Calculated properties

Ni3(BO3)2 (space group Pnnm) by RPBE → optical permittivity ε_opt 6.01
zinc-blende InAs (space group F-43m) by HSE06+D3 → optical permittivity ε_opt 11.3; vs expt.: electronic permittivity = 11.8 (single crystal, low-frequency limit of interband (electronic) response)
Zn2Te3O8 (space group C2/c) by revPBE+D3 → optical permittivity ε_opt 4.50
tetragonal ADA (NH6AsO4) by revPBE+D3 → optical permittivity ε_opt 2.58
fluorite-type SrCl2 (space group Fm-3m) by r2SCAN0 → optical permittivity ε_opt 2.65; vs expt.: electronic permittivity = 2.86 (single crystal, 300 K, from classical oscillator fit to measured reflectivity, far-infrared reflectivity)
AlSmO3 perovskite by revPBE+D3 → optical permittivity ε_opt 4.36
α′-V2NaO5, at the r2SCAN+D4 geometry by PBEsol+U (remark: on the structure from r²SCAN+D4) → optical permittivity ε_opt 8.47; vs expt.: electronic permittivity = 4.9 (single crystal, along a, 300 K, oscillator fit to infrared reflectivity)
6H-ZnBa3Sb2O9 by r2SCAN meta-GGA → optical permittivity ε_opt 3.94
Bi2O2Se (space group I4/mmm) by PBE+D3 → optical permittivity ε_opt 12.6; vs expt.: electronic permittivity = 13.3 (single crystal, in the basal plane, infrared reflectivity fit)
InI (space group Cmcm) by HSE06 hybrid DFT → optical permittivity ε_opt 7.53; vs expt.: electronic permittivity = 7.7
rock-salt CaO (space group Fm-3m) by r2SCAN meta-GGA → optical permittivity ε_opt 3.52; vs expt.: electronic permittivity = 3.27
Al2ZnO4 spinel by r2SCAN meta-GGA → optical permittivity ε_opt 3.22
rhombohedral Sb2Te3 (space group R-3m) by r2SCAN+D3 → optical permittivity ε_opt 38.3; vs expt.: electronic permittivity = 51 (in the basal plane, 300 K, infrared reflectance)
Sr2CuO2Br2 (space group I4/mmm), on the r2SCAN+U+rVV10 structure by r2SCAN+U+rVV10 with independent particles and r2SCAN+U+rVV10's gap → optical permittivity ε_opt 4.61
cubic ScF3 (space group Pm-3m), at the r2SCAN+D4 geometry by r2SCAN meta-GGA → optical permittivity ε_opt 2.12
chalcopyrite ZnSnP2 (space group I-42d) by r2SCAN meta-GGA → optical permittivity ε_opt 10.5; vs expt.: electronic permittivity = 8.08 (chalcopyrite, 300 K)